r2SCAN gives Co4Ta2O9 (space group P-3c1) a magnetic moment per atom of 0.80 μB/atom.

PBE+U predicts that double perovskite Lu2MnNiO6 has a magnetic moment per atom of 0.50 μB/atom. As measured, it has a saturation moment per atom of 0.52 μB (2.5 K, magnetometry).

BLYP gives CsMn2Bi2 (space group I4/mmm) (remark: not the ground state) a magnetic moment per atom of 1.61 μB/atom.

PBEsol+U gives Rb2MnTe2 (space group Ibam) (-2.25% biaxial strain in the (001) plane, other dimensions held) a magnetic moment per atom of 1.00 μB/atom.

r2SCAN predicts that NaCrMn3O8 (space group P-1) has a magnetic moment per atom of 0.00 μB/atom.

HSE06 gives VNbO4 (space group Pmma) a magnetic moment per atom of 0.30 μB/atom.

LDA predicts that SmMn2Si2 (space group I4/mmm) (-1% biaxial strain in the (001) plane) has a magnetic moment per atom of 1.69 μB/atom.

PBEsol predicts that CoFe (space group Cmmm) (-3% biaxial strain in the (001) plane, other dimensions held) has a magnetic moment per atom of 2.09 μB/atom. As measured, unstrained CoFe (Pm-3m) has a saturation moment per atom of 2.42 μB (ordered alloy).

PBEsol predicts that Fe6GaSn (space group P4/mmm) has a magnetic moment per atom of 1.68 μB/atom.

HSE06 gives a sheet of NdLaBr4 (+6% biaxial strain in its plane) a magnetic moment per atom of 0.72 μB/atom.

PBEsol predicts that Cr2HF (space group P-4m2) (at 1.5 GPa) (remark: not the ground state) has a magnetic moment per atom of 1.32 μB/atom.

PBE+U predicts that CsRbCr2F10 (space group P2_1) has a magnetic moment per atom of 0.29 μB/atom.

PBE predicts that Fe2PtPd (space group Pmmm) has a magnetic moment per atom of 1.65 μB/atom.

PBE gives tetragonal perovskite SRO (space group I4/mcm) (at 5 GPa) (remark: doubtful: the run may have ended in a false, metastable or unconverged electronic or spin state) a magnetic moment per atom of 0.00 μB/atom. When SrRuO3 (Pnma) is measured, the net moment is 0.324 μB/atom (roughly, extrapolated to 0 K, by SQUID magnetometry, on a single crystal).

PBEsol predicts that Fe6PtNi (space group P4/mmm) (+2% biaxial strain in the (001) plane, other dimensions held) has a magnetic moment per atom of 2.16 μB/atom.

PBE0 gives Na5CoSO2 (space group P4/mmm) (-0.5% biaxial strain in the (001) plane) a magnetic moment per atom of 0.22 μB/atom.

PBEsol predicts that BiFeTa2O8 (space group Cm) (+1% uniaxial strain along [010]) has a magnetic moment per atom of 0.42 μB/atom.

PBE+U gives CsMgCrF6 (space group Imma) a magnetic moment per atom of 0.33 μB/atom.

PBE gives Zr6Fe8Cu15 (space group Fm-3m) a magnetic moment per atom of 0.61 μB/atom.

PBEsol gives YTiO3 (space group P6_3/mmc) a magnetic moment per atom of 0.04 μB/atom. Measurements on YTiO3 (orthorhombic GdFeO3-type perovskite, Pnma) find a saturation moment per atom of 0.16 μB (single crystal, magnetometry).

optB88-vdW predicts that MnCoPtNi (space group Pmmm) has a magnetic moment per atom of 1.09 μB/atom.

WC predicts that Fe2CoPd5 (space group P4/mmm) (+1.5% biaxial strain in the (100) plane, other dimensions held) has a magnetic moment per atom of 1.22 μB/atom.

LAK gives Fe2CoNi (space group P3m1) a magnetic moment per atom of 2.04 μB/atom.

AM05 predicts that Rb2MnSe2 (space group Ibam) (+2.4% biaxial strain in the (100) plane, other dimensions held) has a magnetic moment per atom of 1.00 μB/atom.